crystal; symmetry; system; theory; remark; volume [Å³ per atom]; measured
RhTeCl; C2/m; -; rev-vdW-DF2; -; 23; -
ZrAuSn; P63mc; -; r2SCAN; -; 21; -
Sc2HfO; P6_3/mmc; -; r2SCAN; -; 17; -
Ag3BiSe4; Pc; -; r2SCAN; -; 28; -
Pt5Ag3; Amm2; (001) in-plane biaxial strain of +0.5%; PBEsol; -; 16; -
NbRuFeIn; F-43m; (001) in-plane biaxial strain of +1.5%; MACE-MPA-0 (machine-learned potential); -; 16; -
NaSbSe2; R-3m; -; r2SCAN; -; 26; -
Sn6S2PoTe3; C2/m; -; PBEsol; -; 29; -
PbZn3SSe3; Pmm2; uniaxially strained by +1% along [010]; PET-MAD-S 1.6 (machine-learned potential); -; 25; -
Nb5Se4; I4/m; uniaxially strained by -0.75% along [100]; PET-OMAD-S (machine-learned potential); -; 18; -
Sb3Te4; P63/m; -; LDA; doubtful: it relaxed to a cell whose proportions differ from the given one's by over 8%; 31; -
MgAl2SnO6; P-3m1; -; r²SCAN+D3(BJ); -; 11; -
Mg2Sc6O; Fm-3m; under an applied pressure of 3 GPa; HSE06; -; 20; -
PtAuAs2; P-3m1; -; MS2; -; 19; -
Y2Ni3MnGe4; P-4m2; (001) in-plane biaxial strain of -0.8%; MACE-MPA-0 (machine-learned potential); -; 16; -
Cr3WB4; Pc; (001) in-plane biaxial strain of -1.2%; r2SCAN; -; 9; -
K2FeRuO6; R3m; uniaxially strained by -1% along [0001]; r2SCAN; -; 13; -
MgBe3Se4; P-43m; -; PET-OMAD-S (machine-learned potential); -; 19; -
Cr6PdGa; Pm-3; -; PBEsol; -; 12; -
Zr3Fe2Cu; P4/mmm; -; r2SCAN; -; 16; -
CsLaCdS3; Cmcm; -; PBEsol; -; 30; -
sodium indate; R-3m; -; SevenNet-l3i5 (machine-learned potential); -; 13; -
epsilon-iron monosilicide; -; uniaxially strained by -1.5% along [110]; r2SCAN; -; 11; -
Mo2AsN; Pmm2; -; r2SCAN; -; 13; -
ordered W0.75Mo0.25O3; Pmmm; -; WC; -; 14; -
ordered LaNiSn0.5Si0.5As; P4mm; (001) in-plane biaxial strain of -1%; r2SCAN; -; 21; -
TiCo6Si5; Cmmm; under an applied pressure of 1.5 GPa; PBEsol; -; 11; -
MnIrZn4; Immm; -; HSE12; not the ground state; 14; -
CrBr2; Cmc21; -; HSE06+D3; not the ground state; 28; -
MnRhCoGe; F-43m; uniaxially strained by +1% along [111]; r2SCAN; -; 13; -
CuAgC4N6; Amm2; -; r²SCAN+rVV10; -; 13; -
caesium lead triiodide; Cmcm; (001) in-plane biaxial strain of +0.8%; PET-OMAD-S (machine-learned potential); -; 45; unstrained CsPbI3 (Pnma): volume 47.46 Å³/atom (295 K, diffraction)